{"compound": "Ga2CuSc2", "space_group": "P4/mbm, tetragonal", "system": "neutral Ga-site vacancy, supercell of 30 atoms", "method": "SOGGA", "density of states within about 0.4 eV of the Fermi level [states/eV per atom]": 0.681}
{"compound": "In3AgP2Te2", "space_group": "P-4m2, tetragonal", "system": "Sb replacing In (next to 2 P and 2 Te), 1 in every 12 substituted", "method": "hybrid DFT (HSE06)", "calculated widest gap near the Fermi level [eV]": 0.244, "calculated gap between filled and empty levels [eV]": 0.244}
{"compound": "MnBa2Si3", "space_group": "Fmmm, orthorhombic", "method": "DFT (PBEsol)", "net moment [μB/atom]": 0.63}
{"compound": "IrBr3", "space_group": "C2/m", "method": "rev-vdW-DF2", "energy of formation [eV/atom]": -0.54, "experimental value": "formation enthalpy -33.1 kcal/mol (298 K)"}
{"compound": "tetragonal SrTiO3", "space_group": "I4/mcm", "system": "Co substituting for Ti, 1 in 8", "method": "hybrid DFT (HSE06)", "remark": "doubtful: the run may have ended in a false, metastable or unconverged electronic or spin state", "calculated widest gap near the Fermi level [eV]": 0.994, "calculated gap between filled and empty levels [eV]": 0.994, "net spin moment of the cell [μB]": 1, "largest spin moment on one atom [μB]": 1.111, "experimental value": "undoped SrTiO3 (I4/mcm): band gap 3.2 eV (single crystal, 4.2 K, spectroscopic ellipsometry)"}
{"compound": "CoPdO3", "space_group": "R-3", "system": "neutral Pd vacancy, 40-atom cell, from the pure elements", "method": "hybrid DFT (HSE06)", "remark": "doubtful: it includes the strain energy of another functional's geometry", "defect formation energy [eV]": -1.20}
{"compound": "ZnAg5Mg4", "system": "(110) film, thickness ~9 Å, Al replacing the outermost Mg atoms", "method": "DFT (PBEsol)", "work function [eV]": 4.57}
{"compound": "RuMo4Nb5", "space_group": "P4/mmm, tetragonal", "method": "hybrid DFT (HSE06)", "density of states within about 0.2 eV of the Fermi level [states/eV per atom]": 0.445}